Calculated properties

Calculations on orthorhombic Pd2ZrHf in Pmmm, no. 47 with PET-OMAD-S (machine-learned potential) (remark: doubtful) yield an energy of formation of -0.63 eV per atom.
With AM05, we obtain for tetragonal Ag5MgSr in I-4m2, no. 119 (remark: doubtful: it includes the strain energy of another functional's geometry) an energy of formation of -0.18 eV per atom.
With RPA@r2SCAN, we obtain for tetragonal HfSH2 in I4mm, no. 107 an energy of formation of -0.86 eV per atom.
With r2SCAN, we obtain for monoclinic BiIn6SbTe4 in C2/m, no. 12 an energy of formation of -0.28 eV per atom.
With MACE-MPA-0 (machine-learned potential), we obtain for orthorhombic Ni5As in Cmmm, no. 65 an energy of formation of -0.10 eV per atom.
Calculations on LaAlF6 in Fm-3m with r2SCAN yield an energy of formation of -4.14 eV per atom.
With OFR2, we obtain for tetragonal ZnSrBa in P4/mmm, no. 123 (remark: doubtful: it includes the strain energy of another functional's geometry) an energy of formation of -0.12 eV per atom.
Calculations on tetragonal rhodium aluminide (RhAl) in P4/mmm, no. 123 with MS0 yield an energy of formation of -1.24 eV per atom. Experimentally, RhAl (Pm-3m) has a formation enthalpy of -212.7 kJ/mol (powder, direct synthesis calorimetry).